Calculated properties

InGa2AlSe4 [P3m1], -2% biaxial strain in the (0001) plane | r²SCAN+D4 | theoretical band gap: 1.26 eV
ordered Zr0.5Hf0.5Si2 [C2/m] | LAK | theoretical band gap: 0.00 eV
NbOI2 [C2] | PBE0@PBE | theoretical band gap: 2.25 eV [experiment: NbOI2 (C2): optical gap 1.74 eV (nanostructure, 100 nm, optical absorption)]
beta-SnTe, (110) in-plane biaxial strain of -1% | hybrid DFT (HSE06) | theoretical band gap: 0.00 eV [experiment: unstrained SnTe (rock salt, Fm-3m): band gap 0.18 eV]
TiSiC2 [P3m1], on the lattice of ZrSiC2 | DFT (PBEsol) | theoretical band gap: 0.64 eV
Sb4NCl [P3m1] | DFT (LDA) | theoretical band gap: 0.00 eV
cubic perovskite KZnF3 [Pm-3m], [001] axis strained by -2.4%, remaining dimensions unchanged | GW (G0W0 from PBE) (remark: doubtful: the step to a band edge, which was taken from another method's bands, may not hold here) | theoretical band gap: 7.12 eV
ordered Sn0.5Si0.5O2 [Cc], under +5.4% shear between [010] and [001] | HSE06@PBE | theoretical band gap: 4.77 eV